Computed values

Q: What does BEEF-vdW give for Ge₂S₃Te (P3m1)?
A: The cell volume per atom is 23.8 Å3/atom.

Task: estimate the PET-OMat-S (machine-learned potential) result for CdZn₂S₃ (P31m).
Answer: cell volume per atom 22.1 Å3/atom

Q: What does MACE-MPA-0 (machine-learned potential) give for In₅P₂As₃ (Cm) (at 6 GPa)?
A: The cell volume per atom is 26.0 Å3/atom.

Q: What does GGA-PBEsol give for MgCd₄Te₅ (I4̄m2) (under biaxial strain of -3% in the (001) plane)?
A: The cell volume per atom is 33.3 Å3/atom.

Q: What does sX-LDA give for LiZnInSe₃ (P1)?
A: The cell volume per atom is 24.0 Å3/atom.

When Sr2NCl (R-3m) is measured, the volume is 22.81 Å³/atom (diffraction).
Task: estimate the r²SCAN result for strontium nitride chloride (R3̄m).
Answer: cell volume per atom 23.0 Å3/atom

Q: What does Hartree-Fock give for LuScAs₂O₈ (I4̄)?
A: The cell volume per atom is 11.0 Å3/atom.

Q: What does LDA give for SrClBr (R-3m)?
A: The cell volume per atom is 28.7 Å3/atom.

Task: estimate the PET-MAD-S 1.6 (machine-learned potential) result for Au₂AlBSe₄ (I4̄).
Answer: cell volume per atom 21.4 Å3/atom

Q: What does MACE-MPA-0 (machine-learned potential) give for LaSnSbS6 (P312)?
A: The cell volume per atom is 25.5 Å3/atom.

Q: What does HSE06 give for Ba₄CaO₅ (I4/m)?
A: The cell volume per atom is 19.7 Å3/atom.

Task: estimate the N12 result for Cu₄MnSe₄ (I4̄2m).
Answer: cell volume per atom 18.8 Å3/atom